First-principles data

orthorhombic Cd2 Mg1 Te3 (Cmc21) ([001] axis strained uniaxially by -2.25%) was studied in DFT (PBEsol) (remark: without LO-TO splitting), where its highest Γ-point phonon frequency equals 248 cm^-1.
rhombohedral Ga4 P1 Sb3 (R3m) was studied in rMS-RPBEl, where its average DOS within approximately ±0.2 eV of the Fermi level equals 0.036 states/eV per atom.
orthorhombic H1 Li1 Te1 (Ama2) was studied in r2SCAN+D4, where its V/N equals 23.0 Å3/atom.
When Mg2 O7 V2 (P-1) is measured, the volume is 12.13 Å³/atom (diffraction). monoclinic Mg2 O7 V2 (C2/m) was studied in PET-OMAD-S (machine-learned potential), where its V/N equals 12.0 Å3/atom.
trigonal In1 Pd9 Sb2 (P-3m1) (+4.5% shear, axes [0001] and [1-100]) was studied in hybrid DFT (HSE06), where its theoretical band gap equals 0.00 eV.
Within DFT (PBEsol), RbCdSbBr3Cl3 (P1) (+1.6% uniaxial strain along [100]) is found to have a V/N of 34.6 Å3/atom.
orthorhombic Al1 In1 P1 Sb1 (P2221) was studied in hybrid DFT (HSE06), where its theoretical band gap equals 0.93 eV.
CuGePS (R3m) was studied in r2SCAN+rVV10 (remark: doubtful: the gap is so narrow that the bands may be crossed or inverted), where its theoretical band gap equals 0.03 eV.
Within HISS, tetragonal B1 Ba1 Cu2 P1 (I4mm) is found to have a theoretical band gap of 0.00 eV.
Within DFT (r2SCAN), orthorhombic Cu1 O4 Sr2 Zn1 (Amm2) is found to have a formation energy from the elements of -2.04 eV per atom.
Within DD-r2SCANH, monoclinic Ga2 In3 N8 Sc3 (P2/m) ((010)-plane biaxial strain: -1.2%) is found to have a theoretical band gap of 2.59 eV.
WVTe4 (Amm2) was studied in DFT-LDA, where its theoretical band gap equals 0.00 eV.
Within DFT (r2SCAN), monoclinic Al2 Cu2 Rh1 (Cm) is found to have a formation energy from the elements of -0.48 eV per atom.
Within DFT (r2SCAN), orthorhombic Nb3 Ti1 (Immm) is found to have a lowest ω_opt(Γ) (< 0 if imaginary) of 112.7 cm^-1.
Within DFT (PBEsol), orthorhombic Ba2 Ca1 O8 Sr1 (Immm) is found to have a formation energy from the elements of -1.91 eV per atom.
Within WC, cubic Mn1 Ni1 Pt1 Sc1 (F-43m) (cell parameters taken from ScMnRhPt) is found to have an average DOS within approximately ±0.2 eV of the Fermi level of 0.665 states/eV per atom, a mean magnitude of the group velocity on the Fermi surface of 4.870 10⁵ m/s, a spin polarization near EF of -18.58 % and a largest atomic spin magnetic moment of 3.875 μ_B.